Formula  Space group  Case  Method  Remark  Result  experiment
Nb5As6  No. 193  -  DFT (PBEsol)  -  density of electronic states g(E) within roughly 0.4 eV on either side of the Fermi level 0.576 states/eV per atom  -
CdS  No. 186  +0.5% biaxial strain in the (10-10) plane  DFT (PBEsol)  -  directionally averaged hole effective mass (harmonic mean) 0.296 m₀; E(ε) − E(0) 0.211 meV per atom; mean in-plane stress σ_∥ (positive = tensile) 0.422 GPa  unstrained CdS (wurtzite, P63mc): hole mass = 0.8 m_e
ordered ZnSe0.75Te0.25  No. 156  -  DFT (PBEsol)  -  cell volume per atom 23.8 Å3/atom  -
fcc Ni  -  -  LAK  -  net spin moment 0.79 μ_B/atom  saturation moment per atom = 0.6 μB (fcc)
AlF3  No. 221  -0.75% biaxial strain in the (111) plane  DFT (PBEsol)  -  a-axis length 3.598 angstrom; mass density 2.993 g/cm3; mean distance to the closest neighbouring atom 1.799 angstrom; d_min(Al–first shell) 1.799 angstrom; distance from Al to its farthest first-shell neighbor 1.799 angstrom; strain along the (111) plane normal 0.705 %  unstrained AlF3 (trigonal, R-3c): density = 3.1 g/cm³
SnPbSSe  No. 25  -1.5% uniaxial strain along [001]  DFT-LDA  -  calculated energy gap 0.00 eV  -
Ti2Ag5F13  No. 12  -  HSE06 hybrid DFT  -  calculated energy gap 3.56 eV  -
ordered Sc0.5Al0.5N  No. 156  at 6 GPa  mBJ  -  calculated energy gap 4.23 eV  -
Ag2Mn3NbC  No. 227  -  DFT (PBE)  -  net spin moment 1.18 μ_B/atom  -
NbMo2ReS8  Imm2  +0.75% biaxial strain in the (010) plane  PBE+D3(BJ)  -  cell volume per atom 17.7 Å3/atom  -
InGa2Al3P6  Cm  -  PBE0@PBE  -  calculated energy gap 2.82 eV  -
Bi2Ir  No. 14  -  HSE06 hybrid DFT  doubtful: the step to a band edge, which was taken from another method's bands, may not hold here  calculated energy gap 0.00 eV  band gap = 0 eV (monoclinic, a metal, no gap)
SrSi  No. 62  -  r2SCAN meta-GGA  -  cell volume per atom 27.6 Å3/atom  SrSi (Cmcm): volume = 27.64 Å³/atom (diffraction)
TiNi  P4/nmm  -  DFT (PBEsol)  -  a-axis length 3.061 angstrom; lattice parameter c 5.608 angstrom; mass density 6.733 g/cm3; mean distance to the closest neighbouring atom 2.473 angstrom; d_min(Ti–first shell) 2.473 angstrom; distance from Ti to its farthest first-shell neighbor 3.061 angstrom  TiNi (phase not stated): density = 6450 kg/m³
ScLa3O6  No. 146  -  MACE-MPA-0 (machine-learned potential)  without LO-TO splitting  top zone-centre optical mode 522 cm⁻¹  -
fluorite-type CoSi2  -  +2.4% uniaxial strain along [111]  GFN1-xTB (tight binding)  -  lowest optical phonon frequency at Γ (imaginary shown as negative) 295.6 cm⁻¹  -